First-principles data

[GGA-PBEsol] NiCoV₆ in #200, +3% uniaxial strain along [001], other dimensions held: density of states within about 0.2 eV of the Fermi level = 1.082 states/eV per atom, energy relative to the unstrained cell = 12.97 meV/atom, uniaxial stress, positive in tension = 11.31 GPa
[GFN1-xTB (tight binding)] hexagonal BN, +2% biaxial strain in the (0001) plane, other dimensions held: energy relative to the unstrained cell = 23.42 meV/atom, mean in-plane stress, positive in tension = 19.43 GPa
[SCAN] WSSe, isolated sheet: work function = 5.4 eV
[GGA-PBEsol] stishovite (SiO₂) in #136, -1.5% uniaxial strain along [100]: static dielectric constant = 10; vs measured: unstrained SiO2 (amorphous): static permittivity = 3.9 (298 K)
[GGA-PBE] Sn₃In₂Au₃ in #6, -3.6% biaxial strain in the (010) plane (remark: doubtful): density of states within about 0.2 eV of the Fermi level = 0.482 states/eV per atom
[DFT-LDA] rock-salt ZrN in #225: density = 7.514 g/cm³, mean distance to the nearest neighbour = 2.265 Å, lattice constant a = 4.531 Å, mean distance from the Zr site to its 6 nearest neighbours = 2.265 Å; vs measured: density = 7.1 g/cm³ (listed as bulk density), a = 4.585 Å (fcc metal lattice, 298 K)
[PET-OMAD-S (machine-learned potential)] Si₂GeO₆ in #21, -2.4% biaxial strain in the (001) plane: energy relative to the unstrained cell = 5.798 meV/atom, mean in-plane stress, positive in tension = -2.634 GPa
[GGA-PBEsol] AlGa₅N₆ in #8, -3.6% biaxial strain in the (001) plane, other dimensions held: mean distance to the nearest neighbour = 1.881 Å, shortest distance from Al to its first shell of neighbours = 1.853 Å, longest distance from Al to its first shell of neighbours = 1.858 Å
[GGA-PBEsol] Be₂KBO₃F₂ in #155, at 15 GPa: static dielectric constant = 5
[GGA-PBE] Fe₂MgB₂ in #139 (remark: not the ground state): density = 5.227 g/cm³, mean distance to the nearest neighbour = 2.087 Å, lattice constant a = 3.391 Å, lattice constant c = 8.711 Å, mean distance from the Mg site to its 16 nearest neighbours = 2.662 Å
[Stillinger-Weber (force field)] ZnTe in #186, -0.5% uniaxial strain along [0001]: volume = 28 Å³/atom; vs measured: unstrained ZnTe (F-43m): volume = 28.22 Å³/atom (diffraction)
[DFT-LDA] RuPt in P4/mmm, +1.6% biaxial strain in the (001) plane: volume = 14 Å³/atom
[GGA-PBEsol] LaPb₂PS₆ in #12 (remark: doubtful: it includes the strain energy of another functional's geometry): formation energy = -0.6 eV/atom
[PET-MAD-S 1.6+D3(BJ) (machine-learned potential)] In2PAs in I-42d, +2.4% biaxial strain in the (100) plane: volume = 27 Å³/atom
[GGA-PBEsol] Co2ZrSi2 in I4/mmm: density of states within about 0.2 eV of the Fermi level = 0.498 states/eV per atom
[MACE-MPA-0 (machine-learned potential)] TaInSn₂O₆ in #123 (remark: without LO-TO splitting): highest zone-center phonon frequency = 714 cm-1
[GFN1-xTB (tight binding)] 3R-MoSe₂ in #160 (remark: doubtful: it relaxed to a cell whose proportions differ from the given one's by over 8%): volume = 20 Å³/atom
[AM05] TeSe₂ in #96, -1% biaxial strain in the (110) plane: calculated smallest direct gap = 0.848 eV
[GGA-PBEsol] Zr₃Si₃N₈ in #166, +1% uniaxial strain along [11-20] (remark: doubtful): hole mass (harmonic mean over directions) = 0.615 m_e
[r²SCAN+rVV10] Re₃WO₁₂ in #25: volume = 12 Å³/atom
[GGA-PBEsol] NiNaAgF₄ in #107: largest spin moment on one atom = 1.702 μB
[PET-MAD-S 1.6 (machine-learned potential)] VScC₂ in #166 (remark: without LO-TO splitting): highest zone-center phonon frequency = 739 cm-1
[SevenNet-0 (machine-learned potential)] Ta₂LiRbO₆ in #25 (remark: without LO-TO splitting): highest zone-center phonon frequency = 804 cm-1
[SevenNet-l3i5 (machine-learned potential)] Sn₂SeS₃ in #166: elastic constant C44 = 16.75 GPa, Poisson's ratio (Hill average) = 0.270, longitudinal speed of sound in a polycrystal = 3.540 km/s, transverse speed of sound in a polycrystal = 1.989 km/s, elastic Debye temperature = 224.0 K